Al4 As1 Ga3 P6 (R3m, No. 160), substitutional Pb impurity at the Ga site (Pb_{Ga}) (next to 4 P), 1 in 9 by M11 -> largest spin moment on one atom 0.113 μB
In7As5Sb2 (Immm), neutral Sb vacancy, 28-atom cell by r2SCAN -> mean outward shift of the defect site's first shell of neighbours 0.061 Å, largest shift of a host atom 0.209 Å
C6 Lu5 Sc3 (P1, No. 1) by HSE06 -> density 8.563 g/cm³, mean distance to the nearest neighbour 2.280 Å, lattice constant a 6.446 Å, lattice constant b 6.488 Å, lattice constant c 6.498 Å, mean distance from Sc to its 3 nearest neighbours 2.262 Å
Nb1 O4 Ru1 (P-421m, No. 113), (100) surface plane, 4.8 Å film by HSE06 -> surface energy 1.22 J/m2
C1 Mg1 Ti2 (R-3m, No. 166), neutral Mg on the Ti site (Mg_{Ti}), 28-atom cell, from the pure elements by r2SCAN+D3(BJ) -> formation energy 1.79 eV
B1 PbS, substitutional Au impurity at the Pb site (Au_{Pb}), 1 in 16 by r2SCAN -> computed widest gap near the Fermi level 0.616 eV, computed gap between filled and empty levels 0.000 eV; vs experiment: undoped PbS (Fm-3m): band gap 0.41 eV (powder, diffuse reflectance)
Al16 Co7 Ti6 (Fm-3m, No. 225), substitutional Fe impurity at the Co site (Fe_{Co}) (site 1 of 2), 1 in 7 by rMS-RPBEl -> density of states within about 0.4 eV of the Fermi level 0.685 states/eV per atom, spin polarisation near the Fermi level -20.70 %, net spin moment of the cell 3.696 μB, largest spin moment on one atom 0.994 μB
Ga6P5As (P31m), S substituting for P (site 2 of 2), 1 in 15 by r2SCAN (remark: doubtful) -> substitution energy 0.60 eV
Ca3 Ge3 Pd1 (Cmcm, No. 63), neutral native Ge interstitial (Ge_{i}), 28-atom cell by r2SCAN+D3(BJ) -> density of states within about 0.4 eV of the Fermi level 0.333 states/eV per atom
Ca1 Sb1 (P-62m, No. 189) by r2SCAN -> lattice constant a 8.395 Å, lattice constant c 6.449 Å
Bi1 C4 Y8 (C2/m, No. 12), neutral missing Y atom (v_{Y}) (site 2 of 4), 26-atom cell by r2SCAN -> mean outward shift of the defect site's first shell of neighbours 0.260 Å, largest shift of a host atom 0.292 Å
IrSn2 (Fm-3m), Bi substituting for Sn, 1 in 16 by AM05 -> density of states within about 0.4 eV of the Fermi level 0.437 states/eV per atom
CaMg8Rh4 (I4/mmm), Pd substituting for Rh, 25% Pd by OFR2 (remark: doubtful: the average over energy may be far from the value at the Fermi level itself, and can even change the other way) -> density of states within about 0.4 eV of the Fermi level 0.465 states/eV per atom
Fe1 Pd1 Sb2 Ti2 (I-42d, No. 122) by PBEsol -> formation energy -0.64 eV/atom
2H-TaSe2 (P63/mmc, No. 194), substitutional Te impurity at the Ta site (Te_{Ta}), 1 in 8 by optB88-vdW (remark: doubtful: it includes the strain energy of another functional's geometry) -> substitution energy 3.75 eV
Pb7S2Te5 (P-1), In substituting for Pb (next to 3 S and 3 Te), 1 in 14 by PBEsol -> computed gap between filled and empty levels 0.000 eV, computed widest gap near the Fermi level 0.229 eV
Ti5Ge2Sb (I4/mcm), neutral Sb vacancy, 32-atom cell, from the pure elements by r2SCAN+SOC (remark: doubtful: it includes the strain energy of another functional's geometry) -> formation energy 5.11 eV
ordered PbSe0.5Te0.5 (I41/amd, No. 141), (100) surface plane, 9.4 Å film by HISS (remark: doubtful: it includes the strain energy of another functional's geometry) -> surface energy 0.23 J/m2
Cu1 Lu1 Si1 (P63/mmc, No. 194), (11-20) surface plane, 4.1 Å film by r2SCAN+SOC -> ionization energy 4.13 eV
Ag1 Ni1 Pt2 (R-3m, No. 166), (11-20) surface plane, 8.2 Å film by HISS (remark: doubtful: it includes the strain energy of another functional's geometry) -> surface energy 1.71 J/m2
Y3AgPd2Si2Ge (Amm2) by PBEsol+DMFT -> largest lasting moment of a d shell in the paramagnet 0.035 μB, largest instantaneous moment of a d shell 0.768 μB, mass enhancement of the quasiparticles 1.012
A15 Nb3Sn (Pm-3n, No. 223) by AM05 -> density of states within about 0.4 eV of the Fermi level 1.177 states/eV per atom
Cu1 In1 Te2 (I-42d, No. 122), substitutional Ni impurity at the Cu site (Ni_{Cu}), 1 in 10 by PET-OMat-S (machine-learned potential) -> substitution energy 0.39 eV
Al1 C1 O1 Y1 (P63mc, No. 186), (11-20) surface plane, 5.1 Å film by HSE06 -> surface energy 1.91 J/m2
In7 Sn2 (P-31m, No. 162), neutral missing In atom (v_{In}) (next to 6 In and 6 Sn), 27-atom cell by PBEsol -> density of states within about 0.4 eV of the Fermi level 0.488 states/eV per atom
CaMg3F8 (Pm-3m) by PBEsol (remark: doubtful: the cell and its end members may not have kept one structure) -> energy of mixing from CaF2 and MgF2 in the Fm-3m structure 35.24 meV/atom
TiWN2 (P3m1), neutral W vacancy (site 1 of 2), 32-atom cell, from the pure elements by r2SCAN -> formation energy 0.70 eV
Al5 Cu2 Ni2 Ru1 (P4/mmm, No. 123), (110) surface plane, 8.4 Å film by PBEsol -> surface energy 1.69 J/m2
As2 Ga4 N1 P1 (Pmm2, No. 25), substitutional Sb impurity at the P site (Sb_{P}), 1 in 4 by HSE06 -> density of states within about 0.4 eV of the Fermi level 0.022 states/eV per atom
Al2 Cr1 Mn1, (110) film, about 10 Å thick, with In for the outermost Al by PBEsol+DMFT -> largest lasting moment of a d shell in the paramagnet 0.444 μB, largest instantaneous moment of a d shell 2.077 μB, mass enhancement of the quasiparticles 1.379
In2 Pd5 Sc1 (I4/mmm, No. 139) by HSEsol -> density of states within about 0.4 eV of the Fermi level 0.248 states/eV per atom
Ga1 In1 Se2 Te2 Zn1 (C2, No. 5) by r2SCAN -> volume 29.5 Å³/atom